First-principles data

GeSe2 (space group I-42d) | HSE06 | cell length a 6.011 angstrom | cell length c 9.521 angstrom | ρ 4.452 g/cm^3 | average nearest-neighbor distance ⟨d_NN⟩ 2.369 angstrom | shortest Ge–neighbor distance in the first coordination shell 2.369 angstrom | longest Ge bond length in the first coordination shell 2.369 angstrom [experiment: a = 5.731, c = 9.691 Å (powder X-ray diffraction); GeSe2 (amorphous): density = 4.16 g/cm³ (293 K)]
Mg₂GeS₄ (space group No. 227) | PBEsol (remark: without LO-TO splitting) | highest phonon wavenumber at q = 0 (without LO–TO splitting) 388 1/cm
Sb₂Si₃S₉ (space group No. 176), ε_biax = +2% in the (0001) plane, all other strains zero | r2SCAN+D3(BJ) | directionally averaged hole effective mass (harmonic mean) 1.900 m0 | E(ε) − E(0) 3.685 meV per atom | mean in-plane stress σ_∥ (positive = tensile) 1.175 GPa
Ga₃AlAs₃Sb (space group No. 160), ε_biax = -2.4% in the (0001) plane | LDA | calculated E_g 0.00 eV
MnCoNi₂ (space group No. 12) | r²SCAN | DOS within ~0.2 eV of E_F 0.861 states/eV per atom | mean carrier speed at the Fermi energy 3.040 10⁵ m/s | spin polarization near the Fermi level -60.94 % | maximum local spin moment 3.367 μ_B
Al₃B₂Sb₅ (space group No. 119), ε_biax = -4.5% in the (001) plane, all other strains zero | HSE06 | calculated smallest valence-to-conduction band gap at the same k-point 0.700 eV | mean in-plane stress σ_∥ (positive = tensile) -8.825 GPa
Ta₅Al₂C₃ (space group No. 166) | PBEsol | E_form -0.61 eV per atom
SrRu₂GeAs (space group No. 42), Fmm2 configuration | r²SCAN | DOS within ~0.4 eV of E_F 0.451 states/eV per atom | relative energy vs. I4mm ordering 0.107 meV per atom